Simulation summary

Within PBEsol, a neutral N vacancy (next to 3 Nb and 3 Ta) in TiTaNb2N4 [P3m1] (32-atom cell, from the pure elements) is found to have an E_f of 4.64 eV.
Within PBE+D3(BJ), an ultrathin sheet of In2Ga2SSe3 [Cm] (thickness of 2 layers) is found to have a calculated lowest direct bandgap of 1.254 eV.
NaCl-type CdS was studied in PBEsol, where its mean atomic volume equals 19.6 Å³ per atom. Experiment gives CdS (F-43m) a volume of 24.81 Å³/atom (diffraction).
Within PBE, a neutral Ga vacancy (site 2 of 2) in Ga2AlN3 [P63mc] (48-atom cell) is found to have a max. atomic spin moment ms of 0.505 μ_B.
A P-on-Ge substitution (next to 4 Si) in Si7C3Ge4 [R3m] (25% P-doped) was studied in PBEsol, where its D(E) averaged from about 0.4 eV below to about 0.4 eV above EF equals 0.193 states/eV per atom.
Within PBEsol+D3, an ultrathin sheet of InTe [P6_3/mmc] (thickness of 3 layers) is found to have an E_vac − E_VBM of 4.71 eV.
The (100) facet of Ga5P2As3 [Imm2] (7.9 Å thick) was studied in HSE06@PBE (remark: doubtful: the k-points may have missed a band edge, or a crossing of bands), where its calculated lowest direct bandgap equals 1.775 eV. Measurements on bulk GaAs0.6P0.4 (alloy, F-43m) find a band gap of 1.91 eV (300 K).
A Ge-on-Ga substitution in Al3GaSb2As2 [Fmm2] (1 in every 4 substituted) was studied in PET-OMat-S (machine-learned potential), where its energy of substitution equals 0.84 eV.
Within PBE, a neutral vacant O site (site 2 of 4) in MgZn3O4 [P3m1] (32-atom cell, chemical potentials of the pure elements) is found to have an E_f of 5.28 eV.
Within WC, a Si-on-N substitution in wurtzite H4NF (1 in every 6 substituted) is found to have an energy of substitution of 6.99 eV.
Within HSE06@PBE, the (010) facet of InGa3AlAs5 [Cm] (4.1 Å thick) is found to have an E_vac − E_VBM of 5.70 eV.
Within LDA, a Ta-on-Hf substitution (site 1 of 2) in Hf3Si3P8 [Imm2] (1 in every 6 substituted) is found to have a D(E) averaged from about 0.4 eV below to about 0.4 eV above EF of 0.362 states/eV per atom.
The (110) facet of tetragonal zircon BiVO4 (5.2 Å thick) was studied in PBEsol, where its calculated lowest direct bandgap equals 3.221 eV.
hcp Cd was studied in CHGNet 0.3.0 (machine-learned potential) (remark: doubtful: it relaxed to a cell whose proportions differ from the given one's by over 8%), where its mean atomic volume equals 22.6 Å³ per atom. As measured, Cd (P63/mmc) has a volume of 21.59 Å³/atom (diffraction).
Neutral Sn on the Pt site in LiCdPtSn [F-43m] (32-atom cell, chemical potentials of the pure elements) was studied in LDA (remark: doubtful: it includes the strain energy of another functional's geometry), where its E_f equals 2.04 eV.
A neutral vacant Cu site (site 2 of 2) in Cu2AlGaS4 [I-4] (32-atom cell, chemical potentials of the pure elements) was studied in PBE+D3(BJ) (remark: doubtful: it includes the strain energy of another functional's geometry), where its E_f equals 0.84 eV.